Simulation summary

With DFT-PBEsol, we obtain for Au3Ag3Sn2 (Pmm2) (pressurized to 10 GPa) a density of states within about 0.2 eV of the Fermi energy of 0.304 states/eV per atom. Calculations on Ta3W2Al5 (P4/mmm) with DFT-PBEsol yield a density of states within about 0.2 eV of the Fermi energy of 0.572 states/eV per atom. Calculations on LiDy4FeCd2 (R-3m) with DFT-PBEsol yield a density of states within about 0.2 eV of the Fermi energy of 4.030 states/eV per atom, a degree of spin polarisation around EF of -83.17 % and a largest local spin magnetic moment μ_spin of 4.632 Bohr magnetons. Calculations on PtPd5Si3 (Amm2) with DFT-PBEsol yield a density of states within about 0.2 eV of the Fermi energy of 0.208 states/eV per atom. With DFT-r2SCAN, we obtain for TaNb2C3 (Immm) (+2% biaxial strain in the (001) plane) a density of states within about 0.2 eV of the Fermi energy of 0.340 states/eV per atom, a strain energy of 17.77 meV/atom and a direction-averaged in-plane stress σip (positive for tension) of 12.42 GPa. Calculations on Zr6NiZn (Pm-3) with DFT-PBEsol yield a density of states within about 0.2 eV of the Fermi energy of 1.288 states/eV per atom. With DFT-PBE, we obtain for ordered Zr0.4Ti0.6N (R-3m) a density of states within about 0.2 eV of the Fermi energy of 0.393 states/eV per atom. With DFT-PBEsol, we obtain for TaVS8 (P422) a density of states within about 0.2 eV of the Fermi energy of 0.323 states/eV per atom. With DFT-PBE, we obtain for Au4Ag (C2/m) (uniaxial [010] strain of +0.5%) a density of states within about 0.2 eV of the Fermi energy of 0.273 states/eV per atom. Calculations on Ti2TaCu3 (P3m1) (pressurized to 15 GPa) with DFT-PBEsol yield a density of states within about 0.2 eV of the Fermi energy of 0.932 states/eV per atom. With DFT-PBE, we obtain for W3Ge2Si4 (Fmm2) (uniaxial [010] strain of +2.4%) (remark: doubtful) a density of states within about 0.2 eV of the Fermi energy of 0.114 states/eV per atom. With DFT-PBEsol, we obtain for GeBiSbTe4 (R3m) (biaxial ε∥ = +1%, (0001) plane) (remark: doubtful) a density of states within about 0.2 eV of the Fermi energy of 0.222 states/eV per atom. Experimentally, FePd (P4/mmm) at ambient pressure has an ordered moment of 3.01 μB (for Fe, extrapolated from room temperature to 0 K, by neutron diffraction). With DFT-PBE, we obtain for L10 FePd (P4/mmm) (pressurized to 10 GPa) a density of states within about 0.2 eV of the Fermi energy of 0.628 states/eV per atom, a mean magnitude of the group velocity on the Fermi surface of 4.773 10⁵ m/s, a degree of spin polarisation around EF of -57.64 % and a largest local spin magnetic moment μ_spin of 2.955 Bohr magnetons. With r²SCAN+D4, we obtain for SbGaSeTe2 (R3m) a density of states within about 0.2 eV of the Fermi energy of 0.094 states/eV per atom. With DFT-PBEsol, we obtain for δ-AuSn a density of states within about 0.2 eV of the Fermi energy of 0.326 states/eV per atom and a mean magnitude of the group velocity on the Fermi surface of 11.49 10⁵ m/s. Calculations on Bi3Se4 (R-3m) (uniaxial [1-100] strain of +0.8%) with DFT (LDA) yield a density of states within about 0.2 eV of the Fermi energy of 0.409 states/eV per atom and a uniaxial normal stress (compression negative) of -0.056 GPa.